Calculated properties

formula & space group & system & functional & remark & result & measured \\
\hline
trigonal platinum(IV) selenide & #164 & - & RPBE & it relaxed far from the starting structure & volume 32.8 Å³/atom & volume = 20.18 Å³/atom (diffraction) \\
distorted-rutile niobium(IV) oxide & #88 & - & MACE-MPA-0 (a learned potential that was trained on PBE), at its own relaxed structure and not DFT's & - & volume 12.2 Å³/atom & volume = 11.72 Å³/atom (diffraction) \\
wurtzite beryllium monoxide & - & - & PBE0 & - & Debye temperature 1283 K & Debye temperature = 1173 K (approximate) \\
α-Zr & P63/mmc & - & r²SCAN+rVV10 & - & bulk modulus 97 GPa & bulk modulus = 89.24 GPa (298 K) \\
Rb2Zn3(SeO3)4 & P21/c & on the r2SCAN structure & G0W0 and the Bethe-Salpeter equation, for the lowest exciton, which may be dark or indirect & - & calculated optical gap 5.62 eV & - \\
perovskite praseodymium scandium oxide & - & - & rev-vdW-DF2 & - & lattice constant a 5.812 Å; lattice constant b 8.044 Å; lattice constant c 5.611 Å & a = 5.78, b = 8.024, c = 5.607 Å (orthorhombic perovskite, Pnma setting, powder X-ray diffraction, on the paper's own axes) \\
potassium blue bronze (K$_{3}$Mo$_{10}$O$_{30}$) & - & - & vdW-DF2 & - & lattice constant a 18.823 Å; lattice constant b 7.673 Å; lattice constant c 10.232 Å; cell angle β 118.69 degrees & - \\
cubic Ti$_{4}$Ni$_{2}$O & #227 & - & DFT (PBEsol) & - & lattice constant a 11.182 Å & a = 11.3 Å (E9_3) \\
tetragonal strontium dioxide & #139 & - & DFT (r2SCAN) & - & lattice constant c 6.661 Å & c = 6.59 Å (CaC2 type) \\
orthorhombic IrGe & #62 & - & rVV10 & - & volume 16.6 Å³/atom & volume = 15.37 Å³/atom (diffraction) \\
CoPS3 & C2/m & - & LAK & - & energy of formation -0.42 eV/atom & - \\
tetragonal Li$_{2}$PbGeS$_{4}$ & #121 & - & HSEsol & - & energy of formation -0.91 eV/atom & - \\
rock salt magnesium monosulfide & - & - & B3LYP & - & lattice constant a 5.246 Å & a = 5.2 Å (298 K, X-ray powder diffraction) \\
pseudo-hollandite TlCr$_{5}$Se$_{8}$ & - & - & HSE06, corrected for spin-orbit coupling & - & calculated band gap 0.85 eV & - \\
perovskite KMgF3 & Pm-3m & - & DFT-LDA & - & lattice constant a 3.908 Å & a = 4 Å (perovskite) \\
Co2VGa & Fm-3m & - & optB86b-vdW & - & spin moment of Co 0.92 μB; spin moment of V 0.21 μB & - \\
tetragonal Cs$_{2}$PdSe$_{8}$ & #142 & - & r²SCAN+D3 & - & lattice constant a 15.048 Å; lattice constant c 12.881 Å & - \\
orthorhombic CsSc(SeO$_{3}$)$_{2}$ & #62 & on the r2SCAN structure & HISS & - & calculated band gap 6.61 eV & optical gap = 5.2 eV (298 K, UV-vis diffuse reflectance) \\
tetragonal Zr$_{2}$Co & #140 & - & BEEF-vdW, with its ensemble's spread & - & energy of formation -0.24 eV/atom & formation enthalpy = -79.19 kJ/mol (298 K, direct synthesis calorimetry) \\
rock-salt LiCl & Fm-3m & on the r2SCAN structure & DD-r²SCANH & - & calculated least direct gap 9.78 eV & band gap = 9.4 eV (NaCl structure) \\
Cs2KMnF6 & Fm-3m & - & PBE+U & in the listed cell's axes, as a mean over any domains of the calculated I4/mmm structure & elastic constant C11 56.4 GPa; elastic constant C12 17.7 GPa; elastic constant C13 17.7 GPa; elastic constant C33 56.4 GPa; elastic constant C44 12.8 GPa; elastic constant C66 12.8 GPa & - \\
monoclinic KSi$_{2}$P$_{3}$ & #15 & on the r2SCAN structure & B3LYP & - & calculated band gap 2.24 eV & - \\
rhombohedral thallium arsenic selenide & #160 & - & r²SCAN+rVV10 & - & lattice constant a 9.901 Å; lattice constant c 7.114 Å & a = 9.87, c = 7.094 Å (single crystal) \\
1T-zirconium disulphide & - & - & DFT (PBEsol) & - & static permittivity 35.4 & static permittivity = 34.5 (CdI2 type, in the basal plane, 298 K, from oscillator fit to reflectance, infrared reflectance) \\